First-principles data

r2SCAN predicts that monoclinic Pt2O3F2 (C2/m, monoclinic) has a pressure derivative of the highest zone-centre vibrational frequency of 4.49 cm⁻¹ per GPa, a mode Grüneisen parameter of the highest-frequency zone-center phonon of 0.53, a pressure slope dν/dP of the highest-wavenumber Raman band of 4.09 cm⁻¹ per GPa, a smallest zone-centre mode Grüneisen parameter γ_i (ω > 50 cm⁻¹) of 0.05, a bulk modulus under hydrostatic pressure of 84 GPa and a maximum phonon frequency ω_max at the Gamma point (no NAC) of 708 1/cm.
r2SCAN gives HgGeTeO6 (P312) a pressure derivative of the highest zone-centre vibrational frequency of 4.51 cm⁻¹ per GPa, a mode Grüneisen parameter of the highest-frequency zone-center phonon of 0.77, a pressure slope dν/dP of the highest-wavenumber Raman band of 4.51 cm⁻¹ per GPa, a smallest zone-centre mode Grüneisen parameter γ_i (ω > 50 cm⁻¹) of 0.05, a bulk modulus under hydrostatic pressure of 120 GPa and a maximum phonon frequency ω_max at the Gamma point (no NAC) of 706 1/cm.
r2SCAN predicts that BaBe2N2 (I4/mcm) has a pressure derivative of the highest zone-centre vibrational frequency of 11.22 cm⁻¹ per GPa, a mode Grüneisen parameter of the highest-frequency zone-center phonon of 1.09, a pressure slope dν/dP of the highest-wavenumber Raman band of 11.22 cm⁻¹ per GPa, a smallest zone-centre mode Grüneisen parameter γ_i (ω > 50 cm⁻¹) of -2.49, a bulk modulus under hydrostatic pressure of 98 GPa and a maximum phonon frequency ω_max at the Gamma point (no NAC) of 1001 1/cm.
r2SCAN gives LiNbO3-type LiTaO3 a pressure derivative of the highest zone-centre vibrational frequency of 3.15 cm⁻¹ per GPa, a mode Grüneisen parameter of the highest-frequency zone-center phonon of 0.46, a pressure slope dν/dP of the highest-wavenumber Raman band of 4.25 cm⁻¹ per GPa, a smallest zone-centre mode Grüneisen parameter γ_i (ω > 50 cm⁻¹) of 0.46 and a bulk modulus under hydrostatic pressure of 133 GPa.
r2SCAN predicts that α-Ga2O3 has a pressure derivative of the highest zone-centre vibrational frequency of 4.56 cm⁻¹ per GPa, a mode Grüneisen parameter of the highest-frequency zone-center phonon of 1.53, a pressure slope dν/dP of the highest-wavenumber Raman band of 4.75 cm⁻¹ per GPa, a smallest zone-centre mode Grüneisen parameter γ_i (ω > 50 cm⁻¹) of 0.60, a bulk modulus under hydrostatic pressure of 234 GPa and a maximum phonon frequency ω_max at the Gamma point (no NAC) of 700 1/cm. When Ga2O3 (corundum, R-3c) is measured, the highest zone-centre phonon is 686.7 cm⁻¹ (film, Raman scattering).
r2SCAN predicts that sulvanite-type Cu3TaS4 (P-43m, cubic) has a pressure derivative of the highest zone-centre vibrational frequency of -0.62 cm⁻¹ per GPa, a mode Grüneisen parameter of the highest-frequency zone-center phonon of -0.06, a pressure slope dν/dP of the highest-wavenumber Raman band of -0.62 cm⁻¹ per GPa, a smallest zone-centre mode Grüneisen parameter γ_i (ω > 50 cm⁻¹) of -0.06, a bulk modulus under hydrostatic pressure of 42 GPa and a maximum phonon frequency ω_max at the Gamma point (no NAC) of 420 1/cm. As measured, Cu3TaS4 (P-43m) has a highest zone-centre phonon of 413 cm⁻¹ (nanostructure, Raman).
r2SCAN predicts that half-Heusler TiNiSi has a pressure derivative of the highest zone-centre vibrational frequency of 3.47 cm⁻¹ per GPa, a mode Grüneisen parameter of the highest-frequency zone-center phonon of 1.73, a pressure slope dν/dP of the highest-wavenumber Raman band of 3.47 cm⁻¹ per GPa, a smallest zone-centre mode Grüneisen parameter γ_i (ω > 50 cm⁻¹) of 1.68, a bulk modulus under hydrostatic pressure of 171 GPa and a maximum phonon frequency ω_max at the Gamma point (no NAC) of 342 1/cm.
r2SCAN predicts that tetragonal CsBrF (I4/mmm, tetragonal) has a pressure derivative of the highest zone-centre vibrational frequency of 8.39 cm⁻¹ per GPa, a mode Grüneisen parameter of the highest-frequency zone-center phonon of 0.60, a pressure slope dν/dP of the highest-wavenumber Raman band of 8.39 cm⁻¹ per GPa, a smallest zone-centre mode Grüneisen parameter γ_i (ω > 50 cm⁻¹) of 0.55, a bulk modulus under hydrostatic pressure of 19 GPa and a maximum phonon frequency ω_max at the Gamma point (no NAC) of 274 1/cm.